Computed values

Task: estimate the PBEsol result for cubic rubidium telluride.
Answer: VRH shear modulus G 5.68 GPa, aggregate Young's modulus Y (VRH) 14.85 GPa, single-crystal elastic constant C11 21.09 GPa, single-crystal elastic constant C12 8.62 GPa, single-crystal elastic constant C44 5.34 GPa and highest zone-center phonon frequency of the computed cell 88.18 cm^-1

Experiment gives BN (hexagonal (h-BN), P63/mmc) a smallest direct gap of 6.4 eV (film, 300 K, photocurrent spectroscopy).
Q: What does GW (G₀W₀@PBE) give for boron nitride in F4̄3m, #216 (ε_[001] = +3.6%, uniaxial)?
A: The calculated minimum direct band gap is 10.66 eV.

Task: estimate the PBEsol result for B1 cadmium oxide (ε_[111] = +1.6%, uniaxial).
Answer: DOS within ~0.2 eV of EF 0.044 states/eV per atom, E_strained − E_unstrained 1.334 meV/atom and longitudinal stress in uniaxial tension (+) or compression (−) 2.096 GPa

Task: estimate the CHGNet 0.3.0 (machine-learned potential) result for NiB in Cmcm (-3.6% biaxial strain in the (100) plane).
Answer: E_strained − E_unstrained 14.03 meV/atom and half-trace of the in-plane stress tensor (compression negative) -8.743 GPa

Measurements on GaN (P63mc) find a highest zone-centre phonon of 692 cm⁻¹ (300 K, inelastic x-ray scattering).
Q: What does PBEsol give for wurtzite GaN in P63mc (remark: without LO-TO splitting)?
A: The highest phonon wavenumber at q = 0 (without LO–TO splitting) is 680 cm^-1.

In the lab, NaCl (Fm-3m) shows a highest zone-centre phonon of 164 cm⁻¹ (film, far-infrared transmission).
Q: What does PBEsol give for sodium chloride (remark: without LO-TO splitting)?
A: The highest phonon wavenumber at q = 0 (without LO–TO splitting) is 167 cm^-1.

Q: What does PBEsol give for LiYSe₂ in R3̄m, #166?
A: The K0 is 46 GPa.

Experiment gives Cu (Fm-3m) a Poisson's ratio of 0.34 (fcc, 298 K), a longitudinal speed of sound of 4560 m/s, or 4.56 km/s, a transverse speed of sound of 2325 m/s (293 K) and a Debye temperature of 345 K (calorimetric).
Q: What does PBEsol give for copper?
A: The highest zone-center phonon frequency of the computed cell is 256.7 cm^-1, the Poisson's ratio (Voigt–Reuss–Hill average) is 0.340, the polycrystalline longitudinal sound velocity is 5.124 km/s, the transverse sound velocity vt of the polycrystalline aggregate is 2.522 km/s and the θD from the mean sound velocity is 375.1 K.

Q: What does r2SCAN give for Pb₃Se₂Te in P3̄m1, #164?
A: The calculated minimum direct band gap is 0.807 eV.

Task: estimate the GW (G₀W₀@PBE) result for rock-salt barium telluride (at p = 3 GPa).
Answer: calculated E_gap 2.21 eV

Q: What does r2SCAN give for β-tin in I4₁/amd, #141 ((001)-plane biaxial strain: +2%, cell clamped out of plane)?
A: The ρ0λ within the basal plane is 8.253 10⁻¹⁶ Ω m², the bulk resistivity × MFP, c direction is 9.933 10⁻¹⁶ Ω m² and the half-trace of the in-plane stress tensor (compression negative) is 2.414 GPa.

Task: estimate the PBEsol result for A15 Mo₃Ge in Pm3̄n, #223.
Answer: DOS within ~0.2 eV of EF 0.519 states/eV per atom

Task: estimate the r2SCAN+D4 result for CaLa₃ in Pm3̄m, #221.
Answer: DOS within ~0.4 eV of EF 1.562 states/eV per atom and enthalpy of mixing ΔH_mix with respect to pure Fm3̄m calcium and Fm3̄m lanthanum 83.79 meV/atom

Q: What does LDA (VWN) give for A15 V₃Sb in Pm3̄n, #223 (remark: doubtful)?
A: The DOS within ~0.2 eV of EF is 0.580 states/eV per atom.

Q: What does MACE-MPA-0+D3(BJ) (machine-learned potential) give for ScInN₂ in R3m, #160 (-1.6% (0001) biaxial strain)?
A: The cell volume per atom is 14.8 A^3/atom.

Q: What does GLLB-SC give for AlB₂N₃ in I4̄m2, #119 (-1% (100) biaxial strain)?
A: The orientationally averaged effective hole mass (harmonic average) is 0.828 m_0.

In the lab, SiO2 (amorphous) shows an electron mass of 0.5 m_e (film, tunnelling effective mass, thermally grown thin oxide, Fowler-Nordheim tunnelling).
Q: What does rSCAN give for beta-cristobalite SiO2 in I-42d (+2% biaxial strain in the (001) plane, other dimensions held)?
A: The average electron effective mass is 0.56 m_0.

Task: estimate the revPBE result for CsN₂ in I4/mmm, #139.
Answer: cell volume per atom 27.7 A^3/atom

Q: What does PBEsol give for Zn₂SSe in P4̄m2, #115 (-2% (001) biaxial strain)?
A: The K0 is 78 GPa.

Experiment gives Si (Fd-3m) at ambient pressure a smallest direct gap of 3.4 eV (300 K).
Q: What does PBE0@PBE give for silicon (at p = 4 GPa)?
A: The calculated minimum direct band gap is 3.933 eV.

Q: What does LDA give for LaAgSb₂ in P4/nmm, #129 (at p = 4 GPa) (remark: doubtful)?
A: The DOS within ~0.2 eV of EF is 0.263 states/eV per atom.

Task: estimate the PET-OMAD-S (machine-learned potential) result for TaSi₂C₃ in I4̄m2, #119 (remark: without LO-TO splitting).
Answer: highest phonon wavenumber at q = 0 (without LO–TO splitting) 804 cm^-1

In the lab, unstrained ScB2 (P6/mmm) shows a = 3.15, c = 3.504 Å (single crystal, 213 K, single-crystal X-ray diffraction). In the lab, unstrained ScB2 (hexagonal, P6/mmm) shows a density of 3.67 g/cm³ (theoretical density).
Q: What does PBEsol give for AlB2-type ScB2 in P6/mmm (-1.6% biaxial strain in the (10-10) plane)?
A: The unit-cell edge length c is 3.427 angstrom, the crystal density is 3.857 g/cm³, the average nearest-neighbour interatomic distance is 2.015 angstrom, the minimum first-shell coordination distance d_min of B is 1.785 angstrom, the maximum distance from B to its first-shell neighbors is 1.814 angstrom and the lattice strain perpendicular to the (101̄0) planes is 0.399 %.

Q: What does LDA give for hexagonal NiSe in P63/mmc?
A: The DOS within ~0.2 eV of EF is 0.628 states/eV per atom and the Fermi velocity averaged over the Fermi surface is 4.212 10⁵ m/s.

Q: What does PBEsol give for K₂NaScF₆ in Fm3̄m, #225 (at the lattice parameters of K₂NaAlF₆)?
A: The K0 is 83 GPa.

Task: estimate the PBE result for Y2C in R-3m (+3% uniaxial strain along [0001]).
Answer: unscreened plasma frequency along c 1.607 eV, direction-averaged ρλ 18.47 10⁻¹⁶ Ω m², ρ0λ within the basal plane 14.51 10⁻¹⁶ Ω m² and bulk resistivity × MFP, c direction 40.73 10⁻¹⁶ Ω m²

When AgBr (Fm-3m) is measured, the volume is 24.07 Å³/atom (diffraction).
Task: estimate the PET-OMAD-S+D3(BJ) (machine-learned potential) result for wurtzite silver bromide.
Answer: cell volume per atom 27.8 A^3/atom

When AuIn2 (Fm-3m) is measured, the volume is 22.91 Å³/atom (diffraction).
Task: estimate the r2SCAN result for AuIn₂ in Fm3̄m, #225.
Answer: cell volume per atom 23.6 A^3/atom

Q: What does PBEsol give for A15 V₃Ir in Pm3̄n, #223 (remark: without LO-TO splitting)?
A: The highest phonon wavenumber at q = 0 (without LO–TO splitting) is 339 cm^-1.

Task: estimate the HSE06@PBE result for Ga₃P₂As in I4̄m2, #119.
Answer: calculated minimum direct band gap 2.173 eV

Task: estimate the revPBE result for γ-titanium aluminide ((001)-plane biaxial strain: +3%, cell clamped out of plane).
Answer: lowest optical-branch frequency at the BZ center (negative for an imaginary mode) 241.4 cm^-1

Q: What does PBEsol give for rock-salt barium selenide in Fm3̄m, #225?
A: The VRH shear modulus G is 22.82 GPa, the aggregate Young's modulus Y (VRH) is 57.63 GPa, the single-crystal elastic constant C11 is 93.89 GPa, the single-crystal elastic constant C12 is 13.74 GPa and the single-crystal elastic constant C44 is 15.36 GPa.